- TiZrBa2O6 (space group No. 225), +1.5% uniaxial strain along [110]: rigid-ion Morse (force field) average volume per atom 13.8 Å³/atom
- AuNaH2O2 (space group No. 6), at 12 GPa: DFT-PBE (remark: doubtful: the cell isn't fully relaxed) average volume per atom 9.6 Å³/atom
- MgTiNi2Bi2 (space group R3m): PET-MAD-S 1.6 (machine-learned potential) average volume per atom 19.0 Å³/atom
- CoMo2 (space group No. 225): WC (remark: not the ground state) average volume per atom 15.3 Å³/atom
- VSrSb2 (space group No. 139): DFT-PBEsol (remark: not the ground state) average volume per atom 25.7 Å³/atom
- NaHZnP2O7 (space group No. 2), +1.5% uniaxial strain along [100]: DFT-PBE average volume per atom 11.4 Å³/atom [measured: unstrained NaHZnP2O7 (P-1): volume 10.75 Å³/atom (diffraction)]
- Zn6S5Se (space group No. 156): PET-OMat-S (machine-learned potential) average volume per atom 20.8 Å³/atom
- NaRbF2 (space group No. 166): SevenNet-0+D3(BJ) (machine-learned potential) average volume per atom 17.0 Å³/atom